According to BEEF-vdW, with its ensemble's spread, Na₂SO₃ in P3̄ has a formation energy from the elements of -1.69 eV atom⁻¹. Experiment gives it a formation enthalpy of -1.883 eV/atom (trigonal, 298 K).

At the HSE06+D3 level, phenacite-type Zn₂GeO₄ shows a cell length a of 14.196 Å and a c-axis lattice parameter of 9.505 Å. In the lab, it shows a = 14.27, c = 9.581 Å (diffraction).

At the rev-vdW-DF2 level, TiBe12 in I4/mmm shows an elastic modulus C33 of 302 GPa, an elastic modulus C44 of 126 GPa and an elastic modulus C66 of 116 GPa.

At the DFT-r2SCAN level, CdCl2-type CoCl₂ shows a net magnetic moment μ of 1.00 μB per atom.

At the DFT-r2SCAN level, C15 HfCo2 in Fd-3m shows a cell length a of 6.895 Å. Experimentally, it has a = 6.898 Å (diffraction).

At the PET-OMATPES (a learned potential that was trained on r²SCAN), at its own relaxed structure and not DFT's level, NbAu₂ in P6/mmm shows a formation energy from the elements of -0.17 eV atom⁻¹.

At the DFT-r2SCAN level, A15 Nb₃Pb in Pm3̄n shows a volume of 19.2 Å3/atom. As measured, Nb3Pb (Pm-3n) has a volume of 18.96 Å³/atom (diffraction).

According to HSEsol, AgCd₂GaS₄ in Pmn2₁ has a cell length a of 8.092 Å, a length of lattice vector b of 6.867 Å and a c-axis lattice parameter of 6.564 Å. In experiments on it, a = 8.139, b = 6.939, c = 6.601 Å (293 K, diffraction, on the paper's own axes).

According to revTPSS, C15 TaCo2 in Fd-3m has a net magnetic moment μ of 0.22 μB per atom.

At the OFR2 level, Mo in Im3̄m shows a cell length a of 3.137 Å. When it is measured, a = 3.147 Å (body-centred cubic).

At the r²SCANh level, rock-salt RbH in Fm-3m shows a cell length a of 6.004 Å. When it is measured, a = 6.037 Å (rock salt, X-ray diffraction).

According to vdW-DF3-opt2, Na₂CdSnS₄ in C2 has a volume of 26.4 Å3/atom.